First-principles data

With optB88-vdW, we obtain for HgTe in P3221 (-2% biaxial strain in the (11-20) plane) a volume of 31.4 Å³ per atom. Experiment gives unstrained HgTe (F-43m) a volume of 33.70 Å³/atom (diffraction). Calculations on CoMgSb in F-43m with HSE06 yield a density of states within about 0.4 eV of the Fermi level of 0.585 states/eV per atom.